LDA+SOC predicts that TiP (Fm-3m) has a density of electronic states g(E) within roughly 0.2 eV on either side of the Fermi level of 0.667 states/eV per atom and an avg. Fermi velocity v$_F$ of 5.011 10⁵ m/s.
r2SCAN predicts that ScGa (Pnma) (on the lattice of ScSi) has a calculated E$_g$ of 0.00 eV.
r2SCAN predicts that orthorhombic aluminum tetraoxycarbide (Cmc2$_1$) has a volume of 12.4 Å3/atom. In experiments on it, the volume is 12.46 Å³/atom (diffraction).
LDA predicts that cubic potassium hexafluoroantimonate (Fm-3m) (+1% uniaxial deformation along [001]) has a strain energy per atom of -0.012 meV/atom and a σ$_{uniaxial}$ (tensile > 0) of 0.550 GPa.
MACE-MPA-0 (machine-learned potential) gives tetragonal Na$_2$CuCl$_3$ (I4/mmm) a volume of 20.9 Å3/atom.
HSE06 gives tetragonal CrAl$_3$ (I4/mmm) (-2% uniaxial deformation along [001]) (remark: not the ground state) a magnetization M of 0.68 Bohr magnetons per atom.
LDA predicts that tetragonal Mn$_2$FeGa$_3$ (P4/mmm) (remark: doubtful: it includes the strain energy of another functional's geometry) has a heat of formation of -0.01 eV/atom.
PBEsol predicts that Cu2HgGeSe2Te2 (Amm2) has a calculated E$_g$ of 0.00 eV.
B3PW91 predicts that triclinic C$_6$F$_8$O$_4$ (P-1) (-1.5% uniaxial deformation along [100]) has a calculated E$_g$ (direct) of 4.929 eV.
PBEsol predicts that monoclinic Au$_2$MnSiS$_3$Te (Cm) has a magnetization M of 0.62 Bohr magnetons per atom.
HSE06 gives orthorhombic Ni$_4$HfSi$_3$ (Cmm2) (remark: doubtful: it relaxed to a cell whose proportions differ from the given one's by over 8%) a volume of 13.1 Å3/atom.
PET-OMat-S+D3(BJ) (machine-learned potential) predicts that monoclinic sodium octafluorotantalate (C2/c) (+1% (100) biaxial strain) has a strain energy per atom of 0.544 meV/atom and a mean in-plane stress σ$_∥$ (positive = tensile) of 0.694 GPa.
rev-vdW-DF2 gives rhombohedral thallium(I) oxide (R-3m) (+0.75% uniaxial deformation along [11-20]) a directionally averaged hole effective mass (harmonic mean) of 0.171 m0, a strain energy per atom of 0.113 meV/atom and a σ$_{uniaxial}$ (tensile > 0) of 0.285 GPa.
HSE06 gives orthorhombic Sr$_2$Ni$_3$Ag$_4$ (Fmmm) a calculated E$_g$ of 0.00 eV.
r2SCAN+D3(BJ) gives triclinic C$_{16}$H$_{20}$S$_2$ (P-1) (P = 2 GPa) a lowest optical-branch frequency at the BZ center (negative for an imaginary mode) of 62.70 cm-1.
PBEsol predicts that rhombohedral BeMg$_6$Te$_7$ (R3) has an average electron effective mass of 0.16 m0.
DSH gives monoclinic Li$_2$HfZr$_3$N$_6$ (Cm) (P = 6 GPa) a calculated E$_g$ (direct) of 3.078 eV.
rev-vdW-DF2 gives trigonal HfSnS$_2$Te$_2$ (P-3m1) (+2% (0001) biaxial strain) a density of electronic states g(E) within roughly 0.2 eV on either side of the Fermi level of 0.196 states/eV per atom and a mean in-plane stress σ$_∥$ (positive = tensile) of 2.089 GPa.
PBEsol gives monoclinic Cs$_2$PbCl$_4$ (C2/m) a heat of formation of -1.68 eV/atom.
PBEsol gives trigonal CoAg$_2$Cu$_3$ (P3m1) a magnetization M of 0.27 Bohr magnetons per atom.
mBJ gives monoclinic Hg$_3$PI$_3$ (Pm) (fixed Hg$_3$AsI$_3$ cell) an average electron effective mass of 0.17 m0.
PBEsol predicts that UFeGa5 (P4/mmm) (+3% uniaxial strain along [110]) (remark: doubtful) has a density of electronic states g(E) within roughly 0.2 eV on either side of the Fermi level of 0.880 states/eV per atom, a DOS spin polarization near E$_F$ of 6.63 %, a maximum local spin moment of 1.282 Bohr magnetons, a strain energy per atom of 6.786 meV/atom and a σ$_{uniaxial}$ (tensile > 0) of 4.159 GPa.
HSE06 gives hexagonal NiGaO$_3$ (P6$_3$/mmc) a calculated E$_g$ of 0.00 eV.
PBEsol predicts that tetragonal tricobalt boride (I-42m) has a heat of formation of -0.21 eV/atom.